Computed values

| formula | symmetry | system | measured | method | remark | calculated E_gap [eV] |
|---|---|---|---|---|---|---|
| ScPb₂NbO₆ | Amm2, No. 38 | -1.5% biaxial strain in the (001) plane | unstrained ScPb2NbO6 (alloy, Pm-3m): band gap 3.2 eV (optical absorption edge) | MS2 | - | 2.8 |
| Rb₄ZrSe₄ | P4̄3m, No. 215 | +2% biaxial strain in the (110) plane | - | HSE06@PBE | - | 3.5 |
| YLuAl₂O₆ | P3̄m1, No. 164 | +1.6% biaxial strain in the (10-10) plane | - | AM05 | - | 3.4 |
| CdZn₃Se₄ | P4̄3m, No. 215 | +1.6% biaxial strain in the (001) plane | CdZn3Se4 (alloy, F-43m): band gap 2.46 eV (film, 15 K, photoluminescence) | HSE06@PBE | - | 1.9 |
| GaAl2N3 | P3m1 | - | GaAl2N3 (alloy, P63mc): band gap 4.87 eV (film, optical transmittance and reflectance) | HSE06@PBE | - | 4.1 |
| SiGe | Pmc2₁, No. 26 | - | Si0.5Ge0.5 (alloy, amorphous): optical gap 1.43 eV (film, hydrogenated a-Si,Ge:H, about 50 at.% Ge, magnetron sputtered, Tauc plot) | LDA | - | 0.5 |
| ZrMoO4 | P21 | +4.5% uniaxial strain along [001], other dimensions held | - | PBEsol | - | 0.0 |
| PbSiGe₂ | P3m1, No. 156 | -1.5% uniaxial strain along [0001] | - | r²SCAN | - | 0.0 |
| TaCo₄Al | P3̄m1, No. 164 | spins alternating (11-20) planes | - | PBE | - | 0.0 |
| Pb2CaTa3O9 | P4/mmm | +0.5% biaxial strain in the (001) plane | - | PBEsol | - | 0.0 |
| SnSiC₂ | P6̄m2, No. 187 | on the lattice of GeSiC2 | - | rev-vdW-DF2 | - | 0.1 |
| fluorite CdF2 | Fm-3m | - | band gap 8.0 eV (approximate) | mBJ | - | 6.4 |
| WSeTe | - | isolated sheet, +3% biaxial strain in its plane | - | HSE06@PBE | - | 1.4 |
| GeSi3 | P-6m2 | +1.5% biaxial strain in the (11-20) plane | - | optB88-vdW | - | 0.3 |
| BiSbTe₃ | - | isolated sheet, -0.5% biaxial strain in its plane | - | PBE0@PBE | doubtful: the step to a band edge, which was taken from another method's bands, may not hold here | 1.8 |
| Hg4Cr2As3I3 | Pm | spins ferromagnetic | - | LDA | - | 0.0 |
| K₂PdC₂ | P3̄m1, No. 164 | - | optical gap 2.55 eV (at the absorption edge's inflection point, at an unstated temperature, by diffuse reflectance, on a powder) | HSE06@PBE | - | 2.3 |
| TaCo2 | Fd-3m | on the lattice of HfCo2 | - | LDA | - | 0.0 |
| Pb2ZrNbO6 | P4/mmm | at 20 GPa | - | LDA | - | 0.0 |
| B1 BaO | - | - | band gap 3.9 eV | LDA | - | 1.7 |
| TaNbC₂ | P6̄m2, No. 187 | +2.25% biaxial strain in the (10-10) plane | - | PBEsol | - | 0.0 |
| Ga₂O₃ | Pbcn, No. 60 | - | Ga2O3 (C2/m): band gap 4.9 eV (direct) | GLLB-SC | - | 4.6 |
| Rb₅AgSe₃ | P6̄2m, No. 189 | - | - | HSE06@PBE | - | 1.7 |
| anatase-type SnO2 | I41/amd | -1.2% biaxial strain in the (001) plane | unstrained SnO2 (rutile, P42/mnm): band gap 3.5 eV | HSE06@PBE | - | 3.3 |